Computed values

[DFT-PBEsol] Li2MgZnAs2 (space group P-4m2): volume = 18 Å^3/atom
[DFT-PBEsol] L12 NbIr3: volume = 15 Å^3/atom; vs experiment: volume = 14.75 Å³/atom (diffraction)
[MACE-MPA-0 (machine-learned potential)] beta-PbO2 (space group P42/mnm): volume = 15 Å^3/atom; vs experiment: volume = 13.87 Å³/atom (diffraction)
[DFT (r2SCAN)] Be2C (space group Fm-3m), 15 GPa: volume = 6 Å^3/atom; vs experiment: Be2C (Fm-3m) at ambient pressure: volume = 6.77 Å³/atom (diffraction)
[AM05] KLiSe (space group P4/nmm), -0.75% biaxial strain parallel to (110): volume = 24 Å^3/atom; vs experiment: unstrained KLiSe (P4/nmm): volume = 24.62 Å³/atom (diffraction)
[PET-OMat-S (machine-learned potential)] zinc blende AlAs (space group F-43m), -0.5% axial strain in the [111] direction: volume = 23 Å^3/atom; vs experiment: unstrained AlAs (F-43m): volume = 22.67 Å³/atom (diffraction)
[DFT (LDA)] zinc-blende AlP (space group F-43m): volume = 20 Å^3/atom
[optB88-vdW] MgGeN2 (space group R3m), +1.5% biaxial strain in the (0001) plane: volume = 13 Å^3/atom
[DFT-PBEsol] Al3PAs2 (space group I-4m2): volume = 22 Å^3/atom
[MS2] rock salt KI, 2 GPa: volume = 39 Å^3/atom; vs experiment: KI (Fm-3m) at ambient pressure: volume = 43.78 Å³/atom (diffraction)
[WC] HfNiGe (space group F-43m), -3.6% biaxial strain parallel to (001): volume = 16 Å^3/atom
[PET-OMAD-S (machine-learned potential)] YAg2Cd (space group Fm-3m): volume = 20 Å^3/atom